Calculated properties

C₂N₂TaZr₃ [P6̄m2, No. 187] was studied in MS1, where its density of electronic states g(E) within roughly 0.2 eV on either side of the Fermi level equals 0.352 states/eV per atom.
HgP₂ [C2/m, No. 12] was studied in LDA, where its density of electronic states g(E) within roughly 0.2 eV on either side of the Fermi level equals 0.370 states/eV per atom and its mean Fermi speed equals 7.600 10⁵ m/s.
Within PBEsol, TiAuZn [P63/mmc] is found to have a density of electronic states g(E) within roughly 0.2 eV on either side of the Fermi level of 0.585 states/eV per atom, a modulus of rigidity (Hill average) of 47.77 GPa, a Young's modulus (Voigt–Reuss–Hill average) of 129.0 GPa, a free-carrier plasma energy averaged over all directions of 3.861 eV, an intraband plasma frequency ωp (E ∥ ab) of 3.071 eV and a free-carrier plasma energy in the c direction of 5.086 eV.
Within TM, MgPd₂Y [P4/mmm, No. 123] is found to have a density of electronic states g(E) within roughly 0.2 eV on either side of the Fermi level of 0.417 states/eV per atom and a mean Fermi speed of 6.500 10⁵ m/s.
InGeTe2 [R-3m] (+3% biaxial strain in the (0001) plane) was studied in BEEF-vdW, where its density of electronic states g(E) within roughly 0.2 eV on either side of the Fermi level equals 0.505 states/eV per atom, its mean Fermi speed equals 6.524 10⁵ m/s, its E(ε) − E(0) equals 8.163 meV per atom and its mean in-plane stress σ∥ (positive = tensile) equals 1.417 GPa.
Within PBEsol, MgPd₂Pt₂ [Immm, No. 71] (on the lattice of Pt2Pd2Zn) is found to have a density of electronic states g(E) within roughly 0.2 eV on either side of the Fermi level of 0.963 states/eV per atom.
Within r²SCAN-L, C₂SSbZr₄ [P6̄m2, No. 187] is found to have a density of electronic states g(E) within roughly 0.2 eV on either side of the Fermi level of 0.395 states/eV per atom.
Within PBEsol, MgPd5 [Cmmm] (+1.2% biaxial strain in the (001) plane) is found to have a density of electronic states g(E) within roughly 0.2 eV on either side of the Fermi level of 1.052 states/eV per atom, an E(ε) − E(0) of 2.038 meV per atom and a mean in-plane stress σ∥ (positive = tensile) of 1.693 GPa.
Within r2SCAN, BiCuLi₂ [Cmcm, No. 63] is found to have a density of electronic states g(E) within roughly 0.2 eV on either side of the Fermi level of 0.028 states/eV per atom.
CuIn₂ [I4/mcm, No. 140] (on the lattice of AuIn2) was studied in HSE06, where its density of electronic states g(E) within roughly 0.2 eV on either side of the Fermi level equals 0.358 states/eV per atom.
Within SCAN+rVV10, AgAuZr₂ [I4/mmm, No. 139] (on the lattice of Zr2AuZn) is found to have a density of electronic states g(E) within roughly 0.2 eV on either side of the Fermi level of 0.927 states/eV per atom and a mean Fermi speed of 5.356 10⁵ m/s.
Within PBEsol, MoPt [Pmma, No. 51] (-0.5% uniaxial strain along [001]) is found to have a density of electronic states g(E) within roughly 0.2 eV on either side of the Fermi level of 0.744 states/eV per atom, a mean Fermi speed of 3.699 10⁵ m/s, an E(ε) − E(0) of 0.552 meV per atom and a uniaxial stress σ (positive in tension) of -2.206 GPa.
Within MS2, titanium monosilicide (TiSi) [P6₃/mmc, No. 194] is found to have a density of electronic states g(E) within roughly 0.2 eV on either side of the Fermi level of 0.546 states/eV per atom and a mean Fermi speed of 5.162 10⁵ m/s.
Within PBEsol, Zr4SiC2S [P-6m2] is found to have a density of electronic states g(E) within roughly 0.2 eV on either side of the Fermi level of 0.335 states/eV per atom, a modulus of rigidity (Hill average) of 112.0 GPa, a Young's modulus (Voigt–Reuss–Hill average) of 275.5 GPa, an elastic constant C11 of 292.8 GPa, an elastic constant C12 of 96.72 GPa and an elastic constant C13 of 110.5 GPa.
Within PBEsol, YAu [Cmcm] is found to have a density of electronic states g(E) within roughly 0.2 eV on either side of the Fermi level of 0.710 states/eV per atom and a mean Fermi speed of 3.673 10⁵ m/s.
Pb₂Si₃ [R3̄m, No. 166] was studied in HSE06, where its density of electronic states g(E) within roughly 0.2 eV on either side of the Fermi level equals 0.028 states/eV per atom.
NbAl [P63/mmc] was studied in HSE06, where its density of electronic states g(E) within roughly 0.2 eV on either side of the Fermi level equals 0.358 states/eV per atom and its mean Fermi speed equals 7.439 10⁵ m/s.
Within LDA, NiGaO3 [P63/mmc] (+0.5% biaxial strain in the (11-20) plane) is found to have a density of electronic states g(E) within roughly 0.2 eV on either side of the Fermi level of 0.263 states/eV per atom, a spin polarization around the Fermi energy of 98.04 % and a maximum site-projected spin moment of 0.728 Bohr magnetons.
Within mBEEF, AlSnZr₄ [I422, No. 97] is found to have a density of electronic states g(E) within roughly 0.2 eV on either side of the Fermi level of 0.736 states/eV per atom.
Within PBEsol+SOC, Sc3Ag2Zn [P4/mmm] (on the lattice of Sc3Cu2Zn) is found to have a density of electronic states g(E) within roughly 0.2 eV on either side of the Fermi level of 0.822 states/eV per atom.
Within MS-PBEl, BCoPtY₂ [P4/mmm, No. 123] (+3% biaxial strain in the (110) plane) is found to have a density of electronic states g(E) within roughly 0.2 eV on either side of the Fermi level of 0.707 states/eV per atom, an E(ε) − E(0) of 19.73 meV per atom and a mean in-plane stress σ∥ (positive = tensile) of 5.504 GPa.
Within PBEsol, ordered Sn₀.₅Si₀.₁₂₅Ge₀.₃₇₅ [P3m1, No. 156] is found to have a density of electronic states g(E) within roughly 0.2 eV on either side of the Fermi level of 0.037 states/eV per atom.
Within HSE06, fct CoPt (+2% uniaxial strain along [001], other dimensions held) is found to have a density of electronic states g(E) within roughly 0.2 eV on either side of the Fermi level of 0.403 states/eV per atom, a spin polarization around the Fermi energy of -44.12 % and a maximum site-projected spin moment of 2.370 Bohr magnetons. Measurements on CoPt (P4/mmm) find an ordered moment of 1.7 μB (for Co, on a powder).
Within r2SCAN, dititanium carbide (Ti₂C) [R3̄m, No. 166] is found to have a density of electronic states g(E) within roughly 0.2 eV on either side of the Fermi level of 0.666 states/eV per atom, a mean Fermi speed of 2.982 10⁵ m/s, a free-carrier plasma energy averaged over all directions of 3.749 eV, an intraband plasma frequency ωp (E ∥ ab) of 4.081 eV, a free-carrier plasma energy in the c direction of 2.975 eV and an orientationally averaged ρλ figure of merit of 12.15 10⁻¹⁶ Ω m².